Calculated properties

GGA-PBEsol predicts that a neutral Se vacancy in PbMgSeTe in R3m (28-atom cell) has a calculated widest band gap in the vicinity of the Fermi level of 0.510 eV and a calculated energy gap between occupied and unoccupied states of 0.510 eV.
HSE06@PBE gives a neutral missing Hg atom (VHg) (site 3 of 3) in Hg4SnGeSe8 in C2 (28-atom supercell) a calculated widest band gap in the vicinity of the Fermi level of 1.117 eV and a calculated energy gap between occupied and unoccupied states of 1.117 eV.
r²SCAN gives In2Al3Sb5 in R3m a calculated widest band gap in the vicinity of the Fermi level of 1.089 eV and a calculated energy gap between occupied and unoccupied states of 1.089 eV.
B3LYP predicts that Zn substituting for Al (site 2 of 2) in Al3BN4 in Cmc21 (1 in 18) has a calculated widest band gap in the vicinity of the Fermi level of 4.493 eV, a calculated energy gap between occupied and unoccupied states of 0.870 eV, a M_tot per cell of 1 μ_B and a highest spin moment of any atom of 0.154 μ_B.
LDA gives Sb substituting for V in a sheet of VF4 (1 in 4) (remark: doubtful: the moment doesn't fit the electron count, so bands are partly filled on this k-mesh) a calculated widest band gap in the vicinity of the Fermi level of 2.874 eV and a calculated energy gap between occupied and unoccupied states of 0.000 eV.
r2SCAN+D3(BJ) predicts that a substitutional Ge impurity at the P site (GeP) in InPS4 in C2 ((100)-oriented, in-plane biaxial strain of +0.75%, 1 of 5 sites doped) (remark: doubtful: the moment doesn't fit the electron count, so bands are partly filled on this k-mesh) has a calculated widest band gap in the vicinity of the Fermi level of 2.705 eV and a calculated energy gap between occupied and unoccupied states of 0.000 eV. Experimentally, undoped InPS4 (I-4) has a band gap of 3.44 eV.
HSE gives a nanosheet of HfTe5 (hafnium pentatelluride) (remark: doubtful: the k-points may have missed a band edge, or a crossing of bands) a calculated widest band gap in the vicinity of the Fermi level of 0.269 eV and a calculated energy gap between occupied and unoccupied states of 0.269 eV.
GGA-PBE gives La2FeAlO6 in R-3 (remark: not the ground state) a calculated widest band gap in the vicinity of the Fermi level of 0.681 eV and a calculated energy gap between occupied and unoccupied states of 0.681 eV.
r2SCANh predicts that Sb substituting for Cr in CrF2 in P21/c (under -1.2% of biaxial strain in the (100) plane, 1 in 12) has a calculated widest band gap in the vicinity of the Fermi level of 1.528 eV, a calculated energy gap between occupied and unoccupied states of 1.528 eV, a M_tot per cell of 43 μ_B and a highest spin moment of any atom of 3.104 μ_B.
LDA gives a substitutional Al impurity at the Zn site (AlZn) (site 2 of 2) in magnesium zinc oxide (MgZn4O5) in I-4m2 (with 25% aluminum) a calculated widest band gap in the vicinity of the Fermi level of 0.780 eV and a calculated energy gap between occupied and unoccupied states of 0.000 eV. Experiment gives Zn0.8Mg0.2O (alloy, wurtzite, P63mc) an optical gap of 3.75 eV (film, 300 K, nominal composition, Mg fraction 0.1725 by EDX, Tauc plot of absorption).
PBE0@PBE predicts that Li8BC7 in C2/m (long dopant–dopant distance) (remark: doubtful) has a calculated widest band gap in the vicinity of the Fermi level of 2.261 eV.
HSE gives Si3Ge2Sn in P3m1 (at a (0001) biaxial strain of +1%, indices referred to the ordered structure's axes) a calculated widest band gap in the vicinity of the Fermi level of 0.724 eV and a calculated energy gap between occupied and unoccupied states of 0.724 eV.
HSE predicts that barium silicide (Ba3Si4) in P4_2/mnm has a calculated widest band gap in the vicinity of the Fermi level of 0.400 eV and a calculated energy gap between occupied and unoccupied states of 0.400 eV.
GGA-PBE gives W3S4Se2 in Cm a calculated widest band gap in the vicinity of the Fermi level of 0.989 eV and a calculated energy gap between occupied and unoccupied states of 0.989 eV.
r2SCAN+rVV10 gives a substitutional Ga impurity at the Ge site (GaGe) in GeSb2Se4 in R3m (1 out of 4) a calculated widest band gap in the vicinity of the Fermi level of 0.421 eV and a calculated energy gap between occupied and unoccupied states of 0.000 eV.
PBE+D3(BJ) predicts that 3C-silicon carbide in F-43m has a calculated widest band gap in the vicinity of the Fermi level of 1.370 eV and a calculated energy gap between occupied and unoccupied states of 1.370 eV. In the lab, it shows a band gap of 2.2 eV (3C, bulk).
GGA-PBE gives a neutral missing S atom (VS) (4-fold site) in HfGeZr2S8 in P-42m (24-atom supercell) a calculated widest band gap in the vicinity of the Fermi level of 0.881 eV and a calculated energy gap between occupied and unoccupied states of 0.881 eV.
LDA predicts that C substituting for N (site 2 of 2) in β-Si3N4 in P63/m (1 in 16) has a calculated widest band gap in the vicinity of the Fermi level of 2.970 eV and a calculated energy gap between occupied and unoccupied states of 0.256 eV. In experiments on undoped Si3N4 (amorphous), the band gap is 5.0 eV (approximate value).
vdW-DF-cx gives Al substituting for Zn (site 3 of 6) in Zn2SSe in P3m1 (5.56% Al) a calculated widest band gap in the vicinity of the Fermi level of 1.283 eV and a calculated energy gap between occupied and unoccupied states of 0.000 eV.
HSE predicts that a neutral missing Al atom (VAl) in yttrium scandium aluminum nitride (YScAlN3) in P3m1 (24-atom supercell) has a calculated widest band gap in the vicinity of the Fermi level of 0.703 eV, a calculated energy gap between occupied and unoccupied states of 0.000 eV, a M_tot per cell of 2.999 μ_B and a highest spin moment of any atom of 0.376 μ_B.
GGA-PBE predicts that a substitutional Cl impurity at the Se site (ClSe) (site 4 of 5) in W3MoS3Se5 in P3m1 (1 out of 15) has a calculated widest band gap in the vicinity of the Fermi level of 0.565 eV and a calculated energy gap between occupied and unoccupied states of 0.000 eV.
HSE gives a neutral missing Sc atom (VSc) in scandium copper aluminum oxide (ScCu2AlO4) in P-3m1 (32-atom supercell) a calculated widest band gap in the vicinity of the Fermi level of 1.776 eV, a calculated energy gap between occupied and unoccupied states of 0.000 eV, a M_tot per cell of 3 μ_B and a highest spin moment of any atom of 0.292 μ_B.
GGA-PBEsol predicts that a neutral Zn-on-Cd antisite (site 2 of 2) in CdZn2O3 in Cm (36-atom cell) has a calculated widest band gap in the vicinity of the Fermi level of 0.217 eV and a calculated energy gap between occupied and unoccupied states of 0.217 eV.
HSE predicts that a substitutional As impurity at the Se site (AsSe) in LiGaSSe in Pmn2_1 (with 25% arsenic) (remark: doubtful: a missing or small moment may come from starting with too little spin, or none) has a calculated widest band gap in the vicinity of the Fermi level of 0.588 eV, a calculated energy gap between occupied and unoccupied states of 0.000 eV, a M_tot per cell of 0.000 μ_B and a highest spin moment of any atom of 0.000 μ_B.
GGA-PBE gives a neutral O vacancy (site 2 of 3) in LiAl5O8 in Pmna (28-atom cell) a calculated widest band gap in the vicinity of the Fermi level of 2.703 eV and a calculated energy gap between occupied and unoccupied states of 2.703 eV.
PBE+D3(BJ) gives a neutral missing Si atom (VSi) in GeSi2N4 in I-42d (28-atom supercell) a calculated widest band gap in the vicinity of the Fermi level of 2.265 eV and a calculated energy gap between occupied and unoccupied states of 0.000 eV.
LDA gives a substitutional In impurity at the Pb site (InPb) (site 2 of 2) in Pb2ZrTiO6 (PZT 50/50) in P4mm (1 out of 8) (remark: doubtful) a calculated widest band gap in the vicinity of the Fermi level of 0.811 eV.
rev-vdW-DF2 predicts that a neutral S-on-Se antisite (site 1 of 2) in Ge4SSe2Te in Pm (32-atom cell) has a calculated widest band gap in the vicinity of the Fermi level of 0.694 eV and a calculated energy gap between occupied and unoccupied states of 0.694 eV.
GGA-PBE gives gallium aluminum nitride (Ga3AlN4) in P3m1 a calculated widest band gap in the vicinity of the Fermi level of 2.148 eV and a calculated energy gap between occupied and unoccupied states of 2.148 eV. In the lab, Ga3AlN4 (alloy, P63mc) shows a band gap of 3.95 eV (film, 106 nm, 300 K, spectroscopic ellipsometry).
GGA-PBE gives a substitutional Ga impurity at the C site (GaC) in lithium carbide (LiC) in Immm (1 out of 16) a calculated widest band gap in the vicinity of the Fermi level of 1.010 eV and a calculated energy gap between occupied and unoccupied states of 0.700 eV.
HSE06@PBE gives ZrCl4 (zirconium tetrachloride) in P2/c a calculated widest band gap in the vicinity of the Fermi level of 5.179 eV and a calculated energy gap between occupied and unoccupied states of 5.179 eV.
GGA-PBE gives sulvanite copper niobium sulfide a calculated widest band gap in the vicinity of the Fermi level of 1.672 eV and a calculated energy gap between occupied and unoccupied states of 1.672 eV.